First-principles data

PET-OMAD-S (machine-learned potential) run on Na8SeO3 (space group Pm-3m) finished: elastic Debye temperature = 374.7 K
LDA run on CuAl (space group P4/mmm) (remark: without LO-TO splitting) finished: highest zone-center phonon = 266 cm-1
r²SCAN+D3(BJ) run on delta-GaSe (space group P63mc), uniaxial [1-100] strain of -2% finished: calculated band gap = 1.5 eV [measured: GaSe (P63mc): band gap = 2.3 eV (film, 3 layers, 77 K, scanning tunnelling spectroscopy)]
PET-MAD-S 1.6 (machine-learned potential) run on RbLi2CuSe2 (space group I4mm) finished: formation energy = -1.1 eV/atom
r2SCAN run on Cs2SrCd2S4 (space group C2/m) finished: density = 4.245 g/cm³, mean distance to the nearest neighbour = 2.815 Å, lattice constant a = 16.41 Å, lattice constant b = 4.318 Å, lattice constant c = 8.243 Å, β of the conventional cell = 108.9 °
LDA run on LiTiPdAl (space group F-43m) finished: electron effective mass = 2.22 m_e
HSE06+D3(BJ) run on Ag2TeF6 (space group R-3) finished: calculated band gap = 4.3 eV
r2SCAN run on ordered In0.5Al0.25Ga0.25Se (space group P1) finished: hole mass (harmonic mean over directions) = 0.508 m_e, highest zone-centre vibration of the computed cell = 376.4 cm⁻¹, energy of mixing from InAlSe2 and InGaSe2 in the Cc structure = 2.065 meV/atom
HSE06 run on B19 WIr (space group Pmma) finished: volume = 15 Å³/atom [measured: volume = 14.78 Å³/atom (diffraction)]
MN12-SX run on wurtzite MgSe finished: calculated band gap = 3.7 eV [measured: MgSe (zinc blende, F-43m): band gap = 4.05 eV (300 K)]
r2SCAN run on Li2TaNb5O16 (space group P1) finished: volume = 11 Å³/atom
TM run on Cu3Ir (space group I4/mmm) finished: calculated band gap = 0.0 eV
HSE06 run on BaSrCdBr6 (space group Imm2) finished: volume = 34 Å³/atom
r2SCAN run on Ca2MgTe2S (space group Immm) finished: calculated smallest direct gap = 2.398 eV
r2SCAN run on CdBe2S2Se (space group Imm2), +1.6% uniaxial deformation along [100], cell otherwise fixed finished: calculated smallest direct gap = 2.328 eV
HSE06 run on Mg3STe2 (space group Imm2) finished: formation energy = -1.2 eV/atom